[MS-B86bl] NbRu5Al4 [P4/mmm]: volume per atom = 14 Å^3/atom
[MEAM (force field)] TiNi4Al5 [P4/mmm] (remark: doubtful: it relaxed to a cell whose proportions differ from the given one's by over 8%): polycrystalline shear modulus in the Voigt-Reuss-Hill approximation = 78.59 GPa, polycrystalline Young's modulus (Hill) = 201.6 GPa, elastic stiffness c11 = 211.1 GPa, elastic stiffness c12 = 102.9 GPa, elastic stiffness c13 = 137.0 GPa, elastic stiffness c33 = 223.7 GPa
[SCAN0] ZrSnS4 [P-4m2]: theoretical band gap = 2.7 eV
[DFT-PBEsol] LiTa3O8 [P21/c]: bulk modulus B_0 = 115 GPa
[DFT-r2SCAN] BaNiCu2 [R3m], (0001) plane strained biaxially by +2%, remaining dimensions unchanged: average nearest-neighbor distance = 2.587 Å, distance from barium to the closest atom in its first coordination shell = 2.896 Å, distance from barium to the furthest atom in its first coordination sphere = 2.959 Å
[HISS] MoCo4Al5 [P4/mmm] (remark: doubtful: the cells may be in different spin or electronic states, so their differences needn't come from the stated change): density of states within about 0.2 eV of the Fermi energy = 0.234 states/eV per atom
[PET-OMAD-S (machine-learned potential)] Mo6SnPb [Pm-3], -0.75% biaxial strain in the (001) plane: volume per atom = 16 Å^3/atom
[DFT-r2SCAN] Co2NiAgAl4 [Pmm2] (remark: doubtful): frequency of the lowest Γ-point optical mode (negative values denote imaginary frequencies) = 72.67 1/cm
[SevenNet-l3i5 (machine-learned potential)] Ta7W [R-3m] (remark: without LO-TO splitting): maximum zone-center phonon frequency (no LO-TO splitting) = 167 1/cm
[PET-OMat-S (machine-learned potential)] Y2Co2O5 [P4_2/m]: polycrystalline shear modulus in the Voigt-Reuss-Hill approximation = 45.66 GPa, polycrystalline Young's modulus (Hill) = 120.2 GPa, elastic stiffness c11 = 196.1 GPa, elastic stiffness c12 = 83.32 GPa, elastic stiffness c13 = 36.29 GPa, elastic stiffness c33 = 280.3 GPa
[DFT-PBEsol] TaRuFeIn [F-43m]: volume per atom = 15 Å^3/atom
[DFT-HSE06] Si2CP4 [Aea2], shear strain of +5.4% between the [010] and [100] directions: theoretical band gap = 0.5 eV
[DFT-r2SCAN] MgCdSn2Sb4 [I-4]: average electron effective mass = 0.03 m_e
[GLLB-SC] Ga2Si2O7 [C2/m], uniaxially strained by -3.6% along [001], zero transverse strain: theoretical smallest direct gap = 6.685 eV
[DFT (LDA)] gamma′-Ni3Al: density of states within about 0.2 eV of the Fermi energy = 1.054 states/eV per atom, ⟨v_F⟩ = 2.208 10⁵ m/s, near-E_F spin polarization = -18.65 %, largest local spin magnetic moment μ_spin = 0.161 Bohr magnetons [lab value: ordered moment 0.075 μB (cubic Cu3Au type (L1_2), for Ni, magnetisation)]
[DFT-r2SCAN] tetragonal YSi2: density of states within about 0.2 eV of the Fermi energy = 0.404 states/eV per atom